## Sc2Ni2Sn (space group P4/mbm, #127)
PBE results
lattice constant a: 7.115 Å
lattice constant c: 3.403 Å
density: 6.285 g/cm³
mean distance to the nearest neighbour: 2.630 Å
shortest distance from Sc to its first shell of neighbours: 2.685 Å
longest distance from Sc to its first shell of neighbours: 2.715 Å
experiment: a = 7.093, c = 3.38 Å (diffraction)

## Mo2SSe3, freestanding sheet, ε_biax = -0.8% in plane
LDA results
remark: doubtful
ionization potential: 5.93 eV

## AlRh2 (space group I4/mmm, #139)
MACE-MPA-0 (machine-learned potential) results
remark: without LO-TO splitting
highest zone-center phonon: 287 cm-1

## SnGeO4 (space group Cmmm), +5.4% shear strain between [001] and [010]
MACE-MPA-0 (machine-learned potential) results
lowest optical phonon at the zone centre (negative if imaginary): 122.8 cm⁻¹

## CuPbH3 (space group Pm-3m)
WC results
density of states within about 0.2 eV of the Fermi level: 0.210 states/eV per atom

## WCu5 (space group P6322), +5.4% shear strain between [1-100] and [11-20]
CHGNet 0.3.0 (machine-learned potential) results
energy relative to the unstrained cell: 2.529 meV/atom
shear stress: 1.305 GPa

## CdAlS2Cl (space group P2/m), at 4.5 GPa
r2SCAN+D3(BJ) results
volume: 20.7 Å³/atom

## Co (space group Im-3m)
PBE results
magnetic moment: 1.77 μB/atom
experiment: saturation moment per atom 1.41 μB (bcc)

## AuFeF4 (space group I4/mcm)
PBE+U results
largest spin moment on one atom: 4.390 μB

## LuNbSe4 (space group P-6m2, #187), under biaxial strain of -0.5% in the (0001) plane
PBE+D3(BJ) results
strain normal to the (0001) plane: 0.360 %

## Sb2Se3 (space group Pnma, #62)
PET-MAD-S 1.6+D3(BJ) (machine-learned potential) results
formation energy: -0.29 eV/atom
experiment: formation enthalpy -128 kJ/mol (at 298.15 K, by direct synthesis calorimetry)

## MnPtNi6 (space group P4/mmm, #123), at the lattice parameters of MnFeNi6
PBEsol results
calculated band gap: 0.00 eV

## InGaS2, freestanding sheet, +3% in-plane uniaxial strain perpendicular to the shortest lattice vector
PBE0@PBE results
remark: doubtful
ionization potential: 7.00 eV

## Pt2GeSi (space group P2_1/m, #11), under biaxial strain of +3% in the (010) plane
PBEsol results
lattice constant a: 5.830 Å
lattice constant b: 3.507 Å
lattice constant c: 6.232 Å
density: 12.80 g/cm³
mean distance to the nearest neighbour: 2.463 Å
shortest distance from Si to its first shell of neighbours: 2.430 Å

## Hf2ZrTaO8 (space group Pmm2, #25), (001)-plane biaxial strain: +1%, cell clamped out of plane
PBE results
mean distance to the nearest neighbour: 2.073 Å
shortest distance from Ta to its first shell of neighbours: 2.052 Å
longest distance from Ta to its first shell of neighbours: 2.058 Å

## IrAgCd4Al2 (space group R3m, #160), P = 20 GPa
PET-OMat-S (machine-learned potential) results
volume: 15.8 Å³/atom